DFT results

| compound | symmetry | system | theory | V/N [A^3/atom] | experiment |
|---|---|---|---|---|---|
| B2 NiAl | - | +1.5% isotropic strain within the (001) plane | r²SCAN | 11.9 | unstrained NiAl (Pm-3m): volume 11.96 Å³/atom (diffraction) |
| orthorhombic TiNbSi2 | Cmmm | - | GGA-PBEsol | 14.9 | - |
| orthorhombic SnSi3Ge4 | Amm2 | - | MS2 | 23.0 | - |
| Mg2SnCdO4 | P4/mmm | - | GGA-PBEsol | 12.5 | - |